DFT results

crystal	space group	system	measured	theory	remark	highest phonon wavenumber at q = 0 (without LO–TO splitting) [cm⁻¹]
zinc-blende ZnSe	F-43m	+0.5% biaxial strain in the (001) plane	unstrained ZnSe (zinc blende, F-43m): highest zone-centre phonon = 205 cm⁻¹ (powder, 300 K, Raman scattering)	GGA-PBEsol	without LO-TO splitting	208